First-principles data

At the PET-OMat-S (machine-learned potential) level, Cl₆InTl₂Y (space group R3, rhombohedral) (remark: without LO-TO splitting) shows a highest zone-center phonon frequency of 248 cm-1.

According to MACE-MPA-0 (machine-learned potential), CdPb₃Se₃Te (space group R3m, rhombohedral) has a formation energy of -0.44 eV/atom.

According to SCAN0, LiRbSe₂Zn (space group I4̄m2, tetragonal) has a calculated smallest direct gap of 3.898 eV.

According to PBEsol+D3(BJ), Al₃As₄Ga₂InSb₂ (space group Cm, monoclinic) (under uniaxial strain of +1.5% in the [100] direction) (remark: doubtful: the gap is so narrow that the bands may be crossed or inverted) has a calculated smallest direct gap of 0.046 eV.

According to rev-vdW-DF2, r-BN (space group R3m, rhombohedral) (under biaxial strain of -1% in the (0001) plane) (remark: without LO-TO splitting) has a highest zone-center phonon frequency of 1400 cm-1. When unstrained BN (rhombohedral, ABC stacking, R3m) is measured, the highest zone-centre phonon is 1366 cm⁻¹ (powder, Raman spectroscopy).

At the SCAN level, BaBe₂P₂ (space group I4/mmm, tetragonal) shows a formation energy of -0.87 eV/atom.

At the SevenNet-0 (machine-learned potential) level, Cd₂Pb₄S₃Se₃ (space group C2, monoclinic) shows a formation energy of -0.53 eV/atom.

According to r²SCAN, CGe₂Si₄Sn (space group Cm, monoclinic) ((001) in-plane biaxial strain of -4.5%, no out-of-plane cell relaxation) has a mean distance to the nearest neighbour of 2.130 Å, a shortest distance from Sn to its first shell of neighbours of 2.501 Å and a longest distance from Sn to its first shell of neighbours of 2.573 Å.

According to r²SCAN, Ba2GaVO6 (space group Fm-3m) (remark: doubtful) has a hole mass (harmonic mean over directions) of 1.379 m_e.

At the AM05 level, B1 AlN (under biaxial strain of -3.6% in the (001) plane) shows a static dielectric constant of 19.9. When unstrained AlN (wurtzite, P63mc) is measured, the static permittivity is 8.8.

At the r²SCAN level, HgBeS2 (space group Cm) shows a density of 5.881 g/cm³, a mean distance to the nearest neighbour of 2.216 Å, a lattice constant a of 12.43 Å, a lattice constant b of 3.705 Å, a lattice constant c of 6.780 Å and a β of the conventional cell of 98.12 °.

According to PBEsol+D3, NaSe (space group P63/mmc) (on the lattice of NaS) has a density of states within about 0.4 eV of the Fermi level of 0.367 states/eV per atom.